barium nickel lead oxide BaNi2Pb2O7 in I4/mmm, No. 139 / r2SCAN+rVV10 (remark: not the ground state) / E_form -1.39 eV per atom
cadmium mercury zinc selenide Cd2HgZn2Se5 in R3m, No. 160 / PET-OMAD-S+D3(BJ) (machine-learned potential) / E_form -0.43 eV per atom
Sr2Ca4Te3Se3 in C2/m, No. 12 / HSE (remark: doubtful: it includes the strain energy of another functional's geometry) / ΔE_mix vs. Immm SrCa2Te3 and Immm SrCa2Se3 24.15 meV/atom
zirconium titanium tin selenide ZrTiSnSe6 in P3m1, No. 156, uniaxial strain ∥ [0001]: +1.5% / PBEsol+DMFT / theoretical bandgap 0.00 eV
strontium zinc oxide SrZnO2 in R-3m, No. 166 / PBEsol+U / lowest zone-centre optic mode frequency (negative when imaginary) 115.3 cm^-1 / ⟨ε∞⟩ 3.373 / directionally averaged long-wavelength refractive index 1.837 / signed birefringence (nε − nω) 0.114
Pb2BO3Br in P321, No. 150 / GGA-PBEsol / static dielectric constant ε0 12.8
Ru5Cu3 in P-6m2, on the lattice of Ru5Pt3 / HSE / near-Fermi-level density of states (DOS, window half-width ≈ 0.2 eV) 0.609 states/eV per atom
In-Pd-Zn compound In2Pd3Zn in P4/mmm, No. 123, using the Mg2Pd3Zn cell parameters / r²SCAN / near-Fermi-level density of states (DOS, window half-width ≈ 0.2 eV) 0.360 states/eV per atom / Drude plasma energy ħω_p averaged over directions 7.098 eV / in-plane Drude plasma frequency 7.070 eV / free-carrier plasma energy in the c direction 7.154 eV / ⟨ρλ⟩ (orientational average) 9.576 10⁻¹⁶ Ω m² / (ρλ)_ab 8.934 10⁻¹⁶ Ω m²
yttrium nitride Y2N in R-3m, No. 166 / GGA-PBEsol / (ρλ)_ab 12.10 10⁻¹⁶ Ω m² / ρ0 × λ (∥ c) 40.07 10⁻¹⁶ Ω m²
BaZnOSe in P3m1 / PET-MAD-S 1.6 (machine-learned potential) / compression modulus 56 GPa
GaAlNP in P-4m2, No. 115 / PET-OMat-S (machine-learned potential) / lowest zone-centre optic mode frequency (negative when imaginary) 91.57 cm^-1
YRuO3 in Pnma / AM05 / near-Fermi-level density of states (DOS, window half-width ≈ 0.4 eV) 0.599 states/eV per atom / spin polarization ratio near the Fermi energy -28.09 % / largest atomic spin magnetic moment 0.680 μB [experimental value: ordered moment 0.33 μB (for Ru, 1.7 K, neutron powder diffraction)]